First-principles data

AgAuNi4Sn4 in Pm, no. 6, -1.2% uniaxial strain along [010]
functional: SevenNet-l3i5 (machine-learned potential)
total energy per atom referenced to zero strain: 0.487 meV per atom
applied uniaxial stress (σ > 0 for tension): -0.706 GPa

Co2NiRh2CuAl6 in Pmm2, no. 25
functional: MACE-MPA-0 (machine-learned potential)
heat of formation: -0.7 eV atom⁻¹

Fe2Co4GePb in P4/mmm
functional: PET-OMat-S (machine-learned potential)
remark: without LO-TO splitting
highest Γ-point phonon frequency: 264 cm⁻¹

WSnTe4 in P3m1, no. 156
functional: DFT-LDA
remark: doubtful: the result may have an error that comes from the set-up or the analysis
mean density of states in a window of roughly ±0.2 eV centred on EF: 0.577 states/eV per atom

Li2RhGaO4 in P-3m1, no. 164
functional: SCAN
atomic volume: 11 Å^3/atom

WCr2Si6 in C222, no. 21
functional: GGA-PBEsol
a-axis lattice constant: 4.473 angstrom
cell parameter along the b axis: 7.699 angstrom
length of lattice vector c: 6.406 angstrom
ρ: 6.870 g cm⁻³
average nearest-neighbor distance: 2.463 angstrom
minimum first-shell distance around W: 2.545 angstrom

LiH in Fm-3m, no. 225, -1% biaxial strain in the (001) plane
functional: GGA-PBEsol
total energy per atom referenced to zero strain: 0.493 meV per atom
average in-plane normal stress (+ tensile, − compressive): -1.033 GPa

Fe2CoNiB2 in Fmm2, no. 42
functional: PET-OMat-S (machine-learned potential)
atomic volume: 9 Å^3/atom

SnSi7 in P-43m, no. 215
functional: GFN1-xTB (tight binding)
GH: 39.38 GPa
Hill-averaged Young's modulus: 102.4 GPa
C11: 124.4 GPa
C12: 65.60 GPa
C44: 47.90 GPa
VRH Poisson's ratio: 0.300

rhombohedral BaTiO3, -0.8% biaxial strain in the (10-10) plane
functional: HSE
calculated minimum vertical band gap: 4.398 eV
expt.: unstrained BaTiO3 (P4mm): smallest direct gap 3.05 eV (298 K, optical absorption)

NaCaAsO4 in Pnma, no. 62
functional: GGA-PBE
a-axis lattice constant: 11.61 angstrom
cell parameter along the b axis: 6.727 angstrom
length of lattice vector c: 5.301 angstrom
ρ: 3.241 g cm⁻³
average nearest-neighbor distance: 1.901 angstrom
minimum first-shell distance around O: 1.701 angstrom
expt.: a = 11.486, b = 6.662, c = 5.241 Å (173 K, diffraction, on the paper's own axes)

Hf2N2FBr, 2D sheet
functional: HSE06@PBE
remark: doubtful
IP: 7.2 eV